Simulation summary

compound & space group & system & observed & theory & remark & result \\
\hline
Sn2WMoSe8 & P3m1 & - & - & r2SCAN+rVV10 & - & ΔE_f -0.31 eV per atom \\
SnPbTi2O6 & I4mm & - & - & LDA+U & - & calculated band-gap energy 1.56 eV \\
LiAlTe2 & I-42d & - & - & PBEsol & - & mean atomic volume 29.5 Å³ per atom \\
Zr3N2 & R-3m & at p = 4.5 GPa & - & HSE06 & - & mean atomic volume 14.1 Å³ per atom \\
HfTa2Nb2 & P-1 & - & - & HSE06 & - & calculated band-gap energy 0.00 eV \\
FeSnF6 & R-3 & - & - & PET-OMat-S (machine-learned potential) & without LO-TO splitting & top zone-centre optical mode 562 cm⁻¹ \\
Zr5MoC2N4 & P-6m2 & - & - & PET-OMAD-S (machine-learned potential) & - & incompressibility 232 GPa \\
Cd2ZnTe3 & P3m1 & (0001) biaxial strain, ε = +1% & - & SevenNet-0 (machine-learned potential) & - & mean atomic volume 34.4 Å³ per atom \\
CdPbSTe & Pmm2 & - & - & PBEsol & - & incompressibility 34 GPa \\
ZnHOF & Cm & - & ZnHOF (Pnma): volume = 9.38 Å³/atom (diffraction) & SevenNet-0+D3(BJ) (machine-learned potential) & - & mean atomic volume 10.3 Å³ per atom \\
In3BiSb4O12 & P1 & - & - & PBEsol & - & ΔE_f -1.34 eV per atom \\
NaScBi2O6 & R3 & -3% biaxial strain in the (0001) plane & - & SCAN0 & - & calculated band-gap energy 2.89 eV \\
HfSn4S6Se4 & P3m1 & (0001) biaxial strain, ε = +0.75% & - & rVV10 & - & E_strain 1.056 meV per atom; avg. in-plane stress (+ = tension) 0.905 GPa \\
Ga2SiTe & I-42d & uniaxially strained by -2% along [001] & - & r2SCAN & - & softest optical mode frequency at q = 0 (negative if unstable) 64.19 cm⁻¹ \\
Li2CaMgBr4Cl2 & P1 & uniaxially strained by +2% along [010] & - & HSE06 & - & calculated band-gap energy 5.78 eV \\
ordered Hf0.5Zr1.5Cu & P4mm & - & - & PBEsol & without LO-TO splitting & top zone-centre optical mode 211 cm⁻¹ \\
Ba2LiCu & P4/mmm & - & - & r2SCAN & - & mean atomic volume 36.2 Å³ per atom \\
LiRuCl6 & R-3 & - & - & PBEsol & not the ground state & mean atomic volume 21.3 Å³ per atom \\
B3 beryllium selenide & - & - & band gap = 4.2 eV & HISS & - & calculated band-gap energy 3.88 eV \\
LaScTa2O8 & C2 & on the lattice of LaLuTa2O8 & - & PBE0-1/3 & - & softest optical mode frequency at q = 0 (negative if unstable) 80.45 cm⁻¹ \\
face-centered cubic gold & - & uniaxially strained by +0.75% along [111] & - & MS0 & - & resistivity–mean free path product in the basal plane 8.215 10⁻¹⁶ Ω m²; ρλ along the c-axis 8.395 10⁻¹⁶ Ω m²; E_strain 0.301 meV per atom; σ_uniaxial (tensile > 0) 0.593 GPa \\
PbSnSSe & R3m & - & - & HSE03 & - & calculated band-gap energy 0.34 eV \\
TiPdAu & I4mm & (110) biaxial strain, ε = -1% & - & PBEsol & - & softest optical mode frequency at q = 0 (negative if unstable) 133.5 cm⁻¹ \\
AgZn2GaTe4 & I-42m & - & - & PET-OMat-S (machine-learned potential) & - & softest optical mode frequency at q = 0 (negative if unstable) 37.43 cm⁻¹; lattice thermal conductivity at 300 K, averaged over x, y and z 3.478 W/m-K; lattice contribution to the thermal conductivity normal to the c axis at 300 K 3.562 W/m-K; κ_L along the c axis at 300 K 3.310 W/m-K; lattice thermal conductivity (κ_xx + κ_yy + κ_zz)/3 at 300 K with one isotope per element 3.513 W/m-K \\